First-principles data

Task: estimate the r2SCAN meta-GGA result for the (210) surface plane of orthorhombic BeY2CaO5 in Pna21, orthorhombic.
Answer: surface energy 1.42 J/m^2

Task: estimate the r2SCAN+rVV10 result for orthorhombic SbTeBr in Pnma, orthorhombic.
Answer: net spin moment 0.00 μB/atom

Task: estimate the HSE06 hybrid DFT result for tetragonal Na3PaF8 (sodium octafluoroprotactinate(V)) in I4/mmm, tetragonal.
Answer: calculated Eg 6.63 eV

In the lab, YPO4 (I41/amd) shows an optical gap of 8.55 eV (powder, 7 K, exciton peak in VUV luminescence excitation spectrum).
Task: estimate the HSE06 hybrid DFT result for xenotime yttrium orthophosphate in I41/amd, tetragonal.
Answer: calculated minimum direct band gap 8.04 eV